Calculated properties

Task: estimate the PBE result for Mg14CuCoO16 in P4/mmm (-4.5% biaxial strain in the (001) plane, other dimensions held) (remark: doubtful).
Answer: near-Fermi-level density of states (DOS, window half-width ≈ 0.4 eV) 0.127 states/eV per atom and electron spin polarization in an energy window around E$_{F}$ -51.37 %

Task: estimate the SCAN result for Ta$_{2}$NbCN$_{2}$ in Cm.
Answer: near-Fermi-level density of states (DOS, window half-width ≈ 0.4 eV) 0.220 states/eV per atom

Task: estimate the RPBE result for TaSiC$_{2}$ in P3m1 (ordered, space group P3m1, 38% unlike pairs).
Answer: near-Fermi-level density of states (DOS, window half-width ≈ 0.4 eV) 0.313 states/eV per atom

Task: estimate the PBEsol+U result for VZrN$_{2}$Cl in F222 (remark: doubtful).
Answer: near-Fermi-level density of states (DOS, window half-width ≈ 0.4 eV) 0.158 states/eV per atom

Task: estimate the PBE result for Co$_{2}$Al$_{5}$ in P6$_{3}$/mmc.
Answer: near-Fermi-level density of states (DOS, window half-width ≈ 0.4 eV) 0.273 states/eV per atom

Task: estimate the r²SCAN result for CrFePtPd in Pmm2 (applied [001]–[010] shear of +2.25%).
Answer: near-Fermi-level density of states (DOS, window half-width ≈ 0.4 eV) 0.727 states/eV per atom and maximum local spin moment 3.211 μ_B

Task: estimate the WC result for VW$_{2}$MoSi$_{8}$ in P2/m ((010) biaxial strain, ε = -1%).
Answer: near-Fermi-level density of states (DOS, window half-width ≈ 0.4 eV) 0.243 states/eV per atom

Task: estimate the r²SCAN result for PbOSe in P213 (remark: doubtful).
Answer: near-Fermi-level density of states (DOS, window half-width ≈ 0.4 eV) 0.180 states/eV per atom

Q: What does LDA give for ordered PtSe$_{1.5}$Te$_{0.5}$ in P-3m1?
A: The near-Fermi-level density of states (DOS, window half-width ≈ 0.4 eV) is 0.334 states/eV per atom.

Task: estimate the WC result for Co$_{3}$N$_{4}$ in Fd-3m.
Answer: near-Fermi-level density of states (DOS, window half-width ≈ 0.4 eV) 0.764 states/eV per atom

Q: What does MS2 give for HfMoN$_{2}$ in P-6?
A: The near-Fermi-level density of states (DOS, window half-width ≈ 0.4 eV) is 0.171 states/eV per atom.

Q: What does PBEsol give for Ta$_{8}$C$_{5}$ in R-3m?
A: The near-Fermi-level density of states (DOS, window half-width ≈ 0.4 eV) is 0.433 states/eV per atom.

Task: estimate the TPSS result for HfWGeSiO$_{8}$ in P-1.
Answer: near-Fermi-level density of states (DOS, window half-width ≈ 0.4 eV) 0.215 states/eV per atom

Q: What does PBE give for SnSi4C in Cm (-0.75% biaxial strain in the (010) plane) (remark: doubtful)?
A: The near-Fermi-level density of states (DOS, window half-width ≈ 0.4 eV) is 0.113 states/eV per atom.

Q: What does PBE give for ordered ZrAs$_{1.25}$P$_{0.75}$ in Pm?
A: The near-Fermi-level density of states (DOS, window half-width ≈ 0.4 eV) is 0.180 states/eV per atom.

Task: estimate the LDA result for Ag$_{11}$CuSn$_{4}$ in Pmm2 ((001)-plane biaxial strain: +2.4%, cell clamped out of plane) (remark: doubtful: the k-mesh, or the interpolation on it, may be too coarse).
Answer: near-Fermi-level density of states (DOS, window half-width ≈ 0.4 eV) 0.260 states/eV per atom

Task: estimate the GFN1-xTB (tight binding) result for W$_{3}$VS$_{8}$ in Pmm2.
Answer: near-Fermi-level density of states (DOS, window half-width ≈ 0.4 eV) 0.386 states/eV per atom, G$_{VRH}$ 29.17 GPa and Young's modulus E in the Hill approximation 74.49 GPa

Q: What does PBEsol give for CoZn$_{2}$O$_{3}$ in Cmc2$_{1}$ (NSP calculation)?
A: The near-Fermi-level density of states (DOS, window half-width ≈ 0.4 eV) is 0.491 states/eV per atom.

Q: What does GFN1-xTB (tight binding) give for ordered NbWS$_{0.5}$Se$_{3.5}$ in Pm ((001) biaxial strain, ε = -2%)?
A: The near-Fermi-level density of states (DOS, window half-width ≈ 0.4 eV) is 0.560 states/eV per atom and the mean in-plane stress (negative in compression) is -2.994 GPa.

Q: What does PBEsol give for Rh$_{2}$Co$_{4}$CuAl$_{7}$ in Amm2?
A: The near-Fermi-level density of states (DOS, window half-width ≈ 0.4 eV) is 0.444 states/eV per atom.

Q: What does PBE give for In$_{2}$NAs in P3m1 ((0001) biaxial strain, ε = +0.75%)?
A: The near-Fermi-level density of states (DOS, window half-width ≈ 0.4 eV) is 0.148 states/eV per atom, the E$_{strained}$ − E$_{unstrained}$ is 0.715 meV/atom and the mean in-plane stress (negative in compression) is 0.822 GPa.

Q: What does PBEsol give for cubic BaFeO$_{3}$ (NSP calculation) (remark: doubtful)?
A: The near-Fermi-level density of states (DOS, window half-width ≈ 0.4 eV) is 1.222 states/eV per atom.

Q: What does PBE give for Pd$_{3}$As in I-4 ((001) biaxial strain, ε = +1%)?
A: The near-Fermi-level density of states (DOS, window half-width ≈ 0.4 eV) is 0.437 states/eV per atom.

Q: What does PBE give for AuAg$_{9}$In$_{2}$ in Cmmm?
A: The near-Fermi-level density of states (DOS, window half-width ≈ 0.4 eV) is 0.289 states/eV per atom.

Task: estimate the PBE+U result for Co$_{2}$OS in P-4m2 (NSP calculation).
Answer: near-Fermi-level density of states (DOS, window half-width ≈ 0.4 eV) 0.631 states/eV per atom

Q: What does PBE give for AlB$_{5}$P$_{6}$ in Amm2?
A: The near-Fermi-level density of states (DOS, window half-width ≈ 0.4 eV) is 0.062 states/eV per atom.

Task: estimate the PBE result for ordered W$_{0.5}$Mo$_{0.5}$N in P-6m2 (ordered, space group P-6m2, 25% unlike pairs).
Answer: near-Fermi-level density of states (DOS, window half-width ≈ 0.4 eV) 0.574 states/eV per atom

Task: estimate the r²SCAN result for WS3 in P6/mmm.
Answer: near-Fermi-level density of states (DOS, window half-width ≈ 0.4 eV) 0.479 states/eV per atom

Task: estimate the PBE result for WMoAl10 in P312.
Answer: near-Fermi-level density of states (DOS, window half-width ≈ 0.4 eV) 0.183 states/eV per atom

Task: estimate the PBE result for NbW$_{2}$MoSe$_{8}$ in P-6m2.
Answer: near-Fermi-level density of states (DOS, window half-width ≈ 0.4 eV) 0.214 states/eV per atom

Task: estimate the PW91 result for the Y-Mn-Sn compound YMn6Sn6 in P6/mmm, hexagonal (uniaxially strained by -1.2% along [0001]).
Answer: near-Fermi-level density of states (DOS, window half-width ≈ 0.4 eV) 0.592 states/eV per atom, electron spin polarization in an energy window around E$_{F}$ -17.07 % and maximum local spin moment 2.286 μ_B
Experimentally, unstrained YMn6Sn6 (P6/mmm) has an ordered moment of 2.26 μB (single crystal, for Mn, 3 K, saturation magnetization per Mn).

Task: estimate the PBEsol result for Ba4Mg2In2Si3Ge in Fmm2 (+0.5% uniaxial strain along [001]).
Answer: near-Fermi-level density of states (DOS, window half-width ≈ 0.4 eV) 0.487 states/eV per atom, E$_{strained}$ − E$_{unstrained}$ 0.189 meV/atom and uniaxial stress (+ tensile, − compressive) 0.421 GPa